Simulation summary

formula	symmetry	case	method	remark	result	experiment
Ag2Bi	P6/mmm	-	GGA-PBE	-	electronic DOS in a window of about ±0.2 eV centered on the Fermi energy 0.412 states/eV per atom; average band velocity magnitude at EF 8.488 10⁵ m/s	-
Ag2InAlSe4	Ama2	-	GGA-PBEsol	-	V/N 25.8 Å3/atom	-
rutile-type silicon(IV) oxide	-	-	HSE	-	computed smallest valence-to-conduction band gap at the same k-point 7.111 eV	optical gap 8.75 eV (single crystal, 290 K, optical absorption threshold)
AuPt	Pm3̄m, cubic	-	EAM (force field)	-	polycrystalline shear modulus in the Voigt-Reuss-Hill approximation 32.57 GPa; E_VRH 93.22 GPa; ΔE relative to the CuPt-type structure -28.92 meV/atom	-
gallium monotelluride (GaTe)	-	2D sheet	GGA-PBEsol	-	lowest ω_opt(Γ) (< 0 if imaginary) 43.67 cm⁻¹	-
Mg4GeBr4	P-43m	-	LDA	-	ΔHf -0.92 eV per atom	-
Zn₃CdS₃Se	Cm, monoclinic	-0.8% biaxial strain in the (001) plane	r²SCAN	without LO-TO splitting	highest optical phonon frequency at Γ 327 cm⁻¹	-
GeInSbTe₄	-	2D sheet, on the lattice of GeBiSbTe4	GGA-PBEsol	-	nearest-neighbor distance averaged over all atoms 2.922 Å; vertical distance between the top and bottom atoms 10.57 Å; mean bond length between the In site and its 6 nearest neighbours 2.994 Å	-
Tl₂ClBr	P4/mmm, tetragonal	-	LDA	doubtful	me* 0.18 m_e	-
rutile NbO2	P42/mnm	at 6 GPa	GGA-PBEsol	-	electronic DOS in a window of about ±0.2 eV centered on the Fermi energy 0.480 states/eV per atom; relative enthalpy ΔH (vs. fluorite phase) -124.0 meV/atom	-
Zn₃Mg₄O₇	Imm2, orthorhombic	+3% biaxial strain in the (010) plane, other dimensions held	GGA-PBE	doubtful	mh* (harmonic average over directions) 2.295 m_e	-
InAgLa₂Sb₄	P4̄m2, tetragonal	-	PET-MAD-S 1.6 (machine-learned potential)	-	lowest ω_opt(Γ) (< 0 if imaginary) 21.74 cm⁻¹	-